Calculated properties

SevenNet-l3i5 (machine-learned potential) predicts that TaTi2Mo3Al2 (space group C2) (remark: without LO-TO splitting) has a top optical phonon of 350 cm-1.
DFT (PBEsol) gives InScCu2O2Te2 (space group P4mm) (remark: without LO-TO splitting) a top optical phonon of 498 cm-1.
DFT (r2SCAN) gives YMn2Ga2C (space group P4/mmm) (remark: without LO-TO splitting) a top optical phonon of 525 cm-1.
SevenNet-l3i5 (machine-learned potential) predicts that InTe (space group Fm-3m) (remark: without LO-TO splitting) has a top optical phonon of 87 cm-1.
hybrid DFT (HSE06) gives ZnHgS2 (space group P3m1) (remark: without LO-TO splitting) a top optical phonon of 331 cm-1.
DFT (PBEsol) predicts that W4C3 (space group R3m) (remark: without LO-TO splitting) has a top optical phonon of 726 cm-1.
r2SCAN+rVV10 gives Sn3CdO4 (space group Amm2) (lattice fixed to that of Sn3ZnO4) (remark: without LO-TO splitting) a top optical phonon of 541 cm-1.
DFT (LDA) predicts that InAl3As2Sb2 (space group R3m) (remark: without LO-TO splitting) has a top optical phonon of 368 cm-1.
hybrid DFT (HSE06) gives Zn4S3Te (space group R3m) (remark: without LO-TO splitting) a top optical phonon of 334 cm-1.
MACE-MPA-0 (machine-learned potential) predicts that Sr2RhZn (space group R3m) (remark: without LO-TO splitting) has a top optical phonon of 200 cm-1.
Measurements on LuN (Fm-3m) find a highest zone-centre phonon of 273 cm⁻¹ (film, far-infrared FTIR). DFT (r2SCAN) gives zinc-blende lutetium(III) nitride (remark: without LO-TO splitting) a top optical phonon of 476 cm-1.
DFT (LDA) predicts that Be4S3O (space group P-43m) (remark: without LO-TO splitting) has a top optical phonon of 712 cm-1.
DFT (PBEsol) predicts that Ti2RuPtGa2 (space group P-6m2) (remark: without LO-TO splitting) has a top optical phonon of 312 cm-1.
hybrid DFT (HSE06) predicts that NaMoAl2F6 (space group Fm-3m) (on the lattice of NaMoTl2F6) (remark: without LO-TO splitting) has a top optical phonon of 523 cm-1.
DFT (PBEsol) predicts that ScIn3AlN5 (space group R3m) (+3% [1-100] uniaxial strain, lateral dimensions fixed) (remark: without LO-TO splitting) has a top optical phonon of 703 cm-1.
PET-OMAD-S (machine-learned potential) predicts that GaAlO3 (space group R-3) (remark: without LO-TO splitting) has a top optical phonon of 697 cm-1.
PET-OMat-S (machine-learned potential) predicts that La2PSe (space group P4/mmm) (remark: without LO-TO splitting) has a top optical phonon of 212 cm-1.
As measured, TiMo2AlC2 (P63/mmc) has a highest zone-centre phonon of 704.2 cm⁻¹ (powder, Raman). hybrid DFT (HSE06) predicts that o-MAX TiMo2AlC2 (remark: without LO-TO splitting) has a top optical phonon of 759 cm-1.
PET-OMat-S (machine-learned potential) predicts that W2Co3Al (space group Cmmm) (biaxially strained by -1.2% in the (001) plane) (remark: without LO-TO splitting) has a top optical phonon of 431 cm-1.
PET-MAD-S 1.6 (machine-learned potential) gives Cd4S3Se (space group I4/mmm) (remark: without LO-TO splitting) a top optical phonon of 258 cm-1.
In the lab, unstrained BiFeO3 (R3c) shows a highest zone-centre phonon of 598.84 cm⁻¹ (E mode, highest Raman-active mode). DFT (r2SCAN) gives rhombohedral bismuth iron oxide (biaxially strained by -3% in the (0001) plane) (remark: without LO-TO splitting) a top optical phonon of 666 cm-1.
rVV10 predicts that Sn2ZrF8 (space group C2/m) ((001) biaxial strain, ε_∥ = +2.4%, ε_⊥ = 0) (remark: without LO-TO splitting) has a top optical phonon of 550 cm-1.
hybrid DFT (HSE06) gives FeGa2Si (space group P63/mmc) (biaxially strained by -3.6% in the (0001) plane) (remark: without LO-TO splitting) a top optical phonon of 463 cm-1.
Measurements on unstrained WS2 (P63/mmc) find a highest zone-centre phonon of 438.3 cm⁻¹ (powder, 300 K, infrared reflectance). rVV10 predicts that 2H-tungsten(IV) sulfide (shear strain of +6.75% between the [0001] and [1-100] directions) (remark: without LO-TO splitting) has a top optical phonon of 420 cm-1.